{"compound": "T′-phase neodymium cuprate", "system": "on the r2SCAN+U structure", "method": "mTASK", "remark": "4f levels left out", "theoretical band gap [eV]": 0.52}
{"compound": "rutile ferrous fluoride", "method": "r²SCAN+D4", "K0 [GPa]": 113, "measured": "bulk modulus = 103.7 GPa (298 K, from measured elastic constants)"}
{"compound": "spinel tricobalt tetroxide", "method": "revPBE", "unit-cell parameter a [angstrom]": 8.161, "measured": "a = 8.084 Å (cubic spinel, powder XRD)"}
{"compound": "CuHg(SeO3)2", "space_group": "P21/c", "method": "revPBE", "remark": "it relaxed far from the starting structure; in its own antiferromagnetic order", "magnetization M [μB per atom]": 0.00}